Computed values

Crystal & Symmetry & System & Method & Mean atomic volume [Å^3/atom] & measured \\
\hline
La$_{2}$RuAlO$_{6}$ & No. 123 & at 5 gigapascals & SevenNet-0 (machine-learned potential) & 11.6 & - \\
L12 ScPd$_{3}$ & No. 221 & - & DFT-LDA & 14.9 & volume 15.50 Å³/atom (diffraction) \\
ordered Al$_{0.25}$Ga$_{0.75}$P$_{0.75}$As$_{0.25}$ & No. 8 & - & DFT (r2SCAN) & 20.9 & - \\
Sb4OSe4Te & Cm & -1% biaxial strain in the (100) plane & PBE+D3(BJ) & 26.1 & - \\
GeWO$_{5}$ & No. 107 & at 4 gigapascals & MACE-MPA-0 (machine-learned potential) & 16.2 & - \\
Ta2Nb2TiC5 & Cm & -1.2% biaxial strain in the (010) plane & DFT (PBE) & 10.9 & - \\
NaLaZr$_{2}$O$_{6}$ & No. 121 & - & DFT (r2SCAN) & 13.6 & - \\
MgBi$_{2}$TiO$_{6}$ & No. 148 & biaxial ε$_{∥}$ = +3%, (0001) plane & DFT (PBEsol) & 12.8 & - \\
InGaP2 & P3m1 & +1.6% biaxial strain in the (0001) plane & DFT (PBE) & 24.2 & - \\
NiPS$_{3}$ & No. 12 & - & rev-vdW-DF2 & 18.1 & - \\
InGa2Al3N6 & P3m1 & -0.8% biaxial strain in the (11-20) plane & MACE-MPA-0 (machine-learned potential) & 11.7 & - \\
Fe & No. 225 & magnetic moments reversed on every other (001) plane & DFT (PBE) & 10.8 & Fe (Fm-3m): volume 11.58 Å³/atom (diffraction) \\
LaCuOSe & No. 129 & - & AM05 & 17.7 & volume 18.19 Å³/atom (diffraction) \\
rock-salt TiC & - & at 9 gigapascals & DFT (PBE) & 9.9 & TiC (Fm-3m) at ambient pressure: volume 10.13 Å³/atom (diffraction) \\
LaRu$_{3}$SiSb & No. 187 & +0.8% uniaxial strain parallel to [1$\bar{1}$00] & PET-OMAD-S (machine-learned potential) & 18.1 & - \\
PdPb$_{4}$ & No. 68 & -1% uniaxial strain parallel to [010] & MACE-MPA-0 (machine-learned potential) & 28.5 & - \\
Ti$_{4}$AlGeC$_{2}$ & No. 187 & - & AM05 & 13.3 & - \\
HfTa$_{3}$Si$_{2}$Ge$_{2}$ & No. 6 & at 3 gigapascals & DFT (PBEsol) & 15.8 & - \\
MgMnSb$_{2}$ & No. 129 & - & DFT (PBEsol) & 21.6 & - \\
In$_{2}$AlAsSb$_{2}$ & No. 44 & - & PBE+D4 & 30.7 & - \\
Sn$_{5}$CdO$_{6}$ & No. 25 & biaxial ε$_{∥}$ = +1%, (001) plane & PBE+D3(BJ) & 17.4 & - \\
A15 Cr$_{3}$Ir & - & - & PET-MAD-S 1.6 (machine-learned potential) & 12.3 & volume 12.85 Å³/atom (diffraction) \\
SnGe & P63mc & -1.2% uniaxial strain along [0001] & GFN1-xTB (tight binding) & 28.1 & - \\
GeBiSb$_{3}$Te$_{7}$ & No. 156 & biaxial ε$_{∥}$ = +0.75%, (0001) plane & rev-vdW-DF2 & 32.3 & - \\
CdHg3Se4 & P-43m & - & DFT (r2SCAN) & 29.5 & - \\
wurtzite ZnTe & - & - & DFT (PBEsol) & 28.0 & volume 27.59 Å³/atom (diffraction) \\
CoAl$_{7}$ & No. 47 & - & DFT-LDA & 14.2 & - \\
ordered Hf$_{0.25}$Zr$_{0.5}$Ti$_{0.25}$Si & No. 25 & at 6 gigapascals & DFT (PBEsol) & 16.0 & - \\
YLuSi2O7 & C2 & - & rSCAN & 12.8 & - \\
AuGaO$_{3}$ & No. 15 & - & DFT (PBE) & 12.8 & - \\
Sr2CoWO6 & P21/c & - & PBE+U & 13.0 & volume 12.39 Å³/atom (diffraction) \\
TaSiC$_{2}$ & No. 186 & - & DFT (PBE) & 12.5 & - \\